1. CaMg₂P₂ in P3̄m1: HSE06 V/N 22 Å3/atom
2. GdZnGa in P6₃/mmc: r2SCAN magnetic moment 2.5 Bohr magnetons per atom
3. CaAl2O4 in P6322, (10-10) surface: r2SCAN surface formation energy 0.7 J m-2
4. CaCu₄Al₈ in I4/mmm: r2SCAN magnetic moment 0.0 Bohr magnetons per atom
5. TiGe₂O₆ in P4₂/mnm: r2SCAN shear modulus μ 137 GPa, Young's modulus E 347 GPa
6. AlZr6N4 in Cmcm: r2SCAN+rVV10, from the optical spectrum free-carrier plasma frequency ω_p 3.04 eV
7. SrNb₄VO₁₂ in P1: r2SCAN+U bulk modulus 111 GPa
8. K₃AuGe₄ in Pmmn, gap: HSE06, wavelength: 532, pitch: 239, height: 266: an index that was given by hand (remark: with an index that was given by hand) flat-lens zone efficiency η under 532 nm illumination 16.6 %, refractive index n of the film at 532 nm 2.72, optical constant k of the film at 532 nm 0.58
9. AgCu₂SbS₄ in I4̄2m: r2SCAN V/N 21 Å3/atom
10. BaSr8Ca4 in I4/m, wavelength: 633, thickness: 10: PBEsol, from the optical spectrum free-carrier plasma frequency ω_p 2.10 eV
11. defect chalcopyrite HgGa2S4 in I-4: r2SCAN bulk modulus 44 GPa [measured: bulk modulus = 48.4 GPa (powder, high-pressure XRD in methanol-ethanol)]
12. Mg₂VO₃ in P3̄m1: r2SCAN+U maximum on-site magnetic moment 2.18 μ_B, magnetization 0.00 T, energy change from FM to the most stable non-FM ordering -272 meV per magnetic atom
13. PbPd3O6 in Cmmm: r2SCAN (remark: the magnetic order is undecided) magnetic moment 0.1 Bohr magnetons per atom
14. HfZr₄C₅ in I4/m: a learned potential, at 300 K with vibrations, on a structure that the potential relaxed and DFT didn't volume at 300 K from a machine-learned potential including vibrational effects 12.86 Å3/atom
15. Y9In3N2 in P-3m1: r2SCAN theoretical VBM–CBM gap 0.0 eV
16. (0001)-oriented Pr₆OsO₁₂ surface in R3̄: r2SCAN (remark: 4f levels left out) ionisation energy 4.6 eV
17. RbAuS₂ in P4/mbm: HSE06 theoretical minimum direct band gap 2.57 eV, theoretical energy gap including spin-orbit interaction 2.15 eV
18. Ta₃Nb₂ in I4/mmm: r2SCAN bulk modulus 192 GPa
19. caesium sodium bismuth chloride in Fm3̄m: r2SCAN crystallographic density D_x 3.66 g/cm3, formation energy with respect to competing phases -11 meV/atom, E_coh 3.13 eV/atom
20. Tl₂HfTe₃ in P2₁/m, temperature: 600, bands: hse06, carriers: holes, doping: 19: perturbation theory (r2SCAN) electronic dielectric constant supplied to AMSET 13.0
21. NdRh2Al10 in Cmcm: r2SCAN shear modulus μ 76 GPa, Young's modulus E 188 GPa
22. (201̄)-oriented Sc₃PdGa₃ surface in C2/m: r2SCAN surface formation energy 1.1 J m-2
23. calcite calcium carbonate in R3̄c: r2SCAN, of the electrons alone, at long wavelengths optical birefringence 0.171, refractive index n 1.620 [measured: size of the birefringence = 0.172 (calcite, at 589 nm), refractive index = 1.601 (calcite, single crystal, at 589 nm, mean of the principal indices)]
24. zinc-blende BePo in F-43m: DD-r2SCANH with spin-orbit coupling theoretical VBM–CBM gap 1.7 eV